First-principles data

hexagonal Ni5Ir [P-62m, #189], +1.5% biaxial strain in the (0001) plane
functional: DFT (PBEsol)
magnetic moment: 0.68 μB per atom

tetragonal AlNiCo2 [P4/mmm, #123]
functional: r2SCAN meta-GGA
remark: doubtful: it includes the strain energy of another functional's geometry
formation energy: -0.25 eV per atom

tetragonal USbS [I4/mmm, #139]
functional: MACE-MPA-0 (machine-learned potential)
remark: without LO-TO splitting
highest zone-center phonon: 263 cm⁻¹

C11b AlCr2, -2% uniaxial strain along [100]
functional: PET-MAD-S 1.6 (machine-learned potential)
volume: 12.3 Å³ per atom

LiNi2As2 [I4/mmm]
functional: PET-OMat-S (machine-learned potential)
volume: 15.6 Å³ per atom

orthorhombic Pt2NiCo [Pmm2, #25]
functional: BEEF-vdW
magnetic moment: 0.82 μB per atom

monoclinic C2HgN2Te2 [C2/m, #12]
functional: rev-vdW-DF2
calculated band gap: 0.90 eV

orthorhombic ordered PbGe0.75Sn0.25 [Cmm2, #35], +3% biaxial strain in the (100) plane
functional: r2SCAN meta-GGA
longest distance from Sn to its first shell of neighbours: 2.948 Å
strain normal to the (100) plane: -3.739 %

monoclinic C4H2N4S4 [C2/c, #15], at 1.5 GPa
functional: HSE06+D3
remark: doubtful
hole mass (harmonic mean over directions): 3.818 m_e

rhombohedral Ni2TiZrSi2 [R3m, #160]
functional: HSE06 hybrid DFT
formation energy: -0.86 eV per atom

tetragonal ScB4As5 [I-4, #82]
functional: GFN1-xTB (tight binding)
remark: without LO-TO splitting
highest zone-center phonon: 744 cm⁻¹

monoclinic VTiHf2O8 [C2/m, #12]
functional: PET-OMat-S (machine-learned potential)
bulk modulus: 212 GPa

monoclinic Nb3Sr2O8 [C2/m, #12]
functional: r2SCAN meta-GGA
formation energy: -2.99 eV per atom

monoclinic Pd3CoFe2 [P2/m, #10]
functional: r2SCAN meta-GGA
magnetic moment: 1.59 μB per atom

rhombohedral SnCdPb2Te4 [R3m, #160]
functional: HLE17
calculated band gap: 0.73 eV

orthorhombic WGdO4 [Cmmm, #65]
functional: TASK
magnetic moment: 1.33 μB per atom

triclinic RbKSe2O8F2 [P1, #1], -2% biaxial strain in the (010) plane
functional: PET-MAD-S 1.6 (machine-learned potential)
volume: 15.8 Å³ per atom

Cu5Hg2Al [I4/mmm]
functional: r2SCAN meta-GGA
density: 10.96 g/cm³
mean distance to the nearest neighbour: 2.570 Å
lattice constant a: 4.232 Å
lattice constant c: 12.62 Å
mean distance from the Hg site to its 12 nearest neighbours: 2.857 Å

tetragonal uranium diantimonide [P4/nmm, #129]
functional: HSEsol
volume: 26.8 Å³ per atom
observed: volume = 26.59 Å³/atom (diffraction)

monoclinic Sn2TaS2Se4 [Cm, #8]
functional: rVV10
density of states within about 0.2 eV of the Fermi level: 0.248 states/eV per atom
shear modulus (Hill average): 15.27 GPa
Young's modulus (Hill average): 39.59 GPa
Poisson's ratio (Hill average): 0.296

tetragonal PrSeCl [P4/nmm, #129]
functional: r2SCAN meta-GGA
remark: without LO-TO splitting
highest zone-center phonon: 268 cm⁻¹

tetragonal Na3SeO4F [I4/mcm, #140]
functional: LAK
remark: doubtful: it includes the strain energy of another functional's geometry
formation energy: -1.82 eV per atom

tetragonal Cu4Ni2PtCo [I4mm, #107]
functional: MS-B86bl
remark: doubtful: it includes the strain energy of another functional's geometry
formation energy: 0.02 eV per atom

NpSb [Fm-3m]
functional: optB88-vdW
formation energy: -0.21 eV per atom